| Formula | Symmetry | System | measured | Functional | Remark | Result |
|---|---|---|---|---|---|---|
| ZrSrN<sub>2</sub> | R-3m | - | - | r2SCANh | - | theoretical band-gap energy 1.2 eV |
| inverse spinel Ga<sub>2</sub>FeO<sub>4</sub> | Imma | (100) face | - | r²SCAN | - | surface energy 1.2 J/m² |
| Ga<sub>2</sub>MnF<sub>6</sub> | C2/c | (11-1) face | - | r²SCAN | - | surface energy 0.6 J/m² |
| L12 Zn<sub>3</sub>Nb | - | (100) face | - | r2SCAN+rVV10 | - | surface energy 2.3 J/m² |
| pyrite-type CdSe<sub>2</sub> | - | gap: HSE06, wavelength: 589, thickness: 500 | - | r2SCAN+rVV10 | - | theoretical Kane energy E<sub>P</sub> of the lowest direct interband transition 0.02 eV |
| ZnCr<sub>2</sub>O<sub>4</sub> (zinc chromite) | Fd-3m | - | - | r²SCAN | - | net magnetic moment μ 0.0 μB/atom |
| C<sub>6</sub>ON<sub>4</sub> | P2<sub>1</sub>/c | (20-1) face | - | r2SCAN+rVV10 | - | surface energy 0.2 J/m² |
| AuSe<sub>2</sub> | P2<sub>1</sub>/m | - | - | r2SCAN+rVV10 | - | enthalpy of formation 0.0 eV atom⁻¹ |
| Ni<sub>2</sub>USi<sub>2</sub> | I4/mmm | - | - | r²SCAN | - | net magnetic moment μ 0.0 μB/atom |
| In<sub>3</sub>AgSb<sub>2</sub>Te<sub>2</sub> | P-4m2 | - | - | r2SCAN+rVV10 | - | ρ<sub>calc</sub> 5.79 g/cm^3; signed distance to the hull of all other phases (positive above) 12 meV atom⁻¹; cohesive energy E<sub>c</sub> 2.97 eV atom⁻¹ |
| Ag8Hg4FeGe3O16 | C2 | (110) surface | - | r²SCAN | perhaps lowered by a distortion | surface energy 0.5 J/m² |
| Cs4TlI5 | I4 | - | - | r2SCAN+rVV10 | - | ρ<sub>calc</sub> 4.24 g/cm^3; signed distance to the hull of all other phases (positive above) 46 meV atom⁻¹; cohesive energy E<sub>c</sub> 2.80 eV atom⁻¹ |
| Zr<sub>5</sub>Ge<sub>2</sub>Sb<sub>2</sub> | Cmce | - | - | r2SCAN+rVV10 | - | theoretical band-gap energy 0.0 eV |
| BaZn(CN2)2 | Pbca | - | - | DD-r2SCANH with spin-orbit coupling | - | theoretical band-gap energy 6.3 eV |
| CrSi2-type tantalum digermanide | - | - | volume = 15.79 Å³/atom (diffraction) | r²SCAN | - | atomic volume 16 Å³/atom |
| Fe<sub>3</sub>MnTa<sub>2</sub> | P6<sub>3</sub>/mmc | - | - | r²SCAN | - | mean energy for a set of vacant lattice sites 2.43 eV |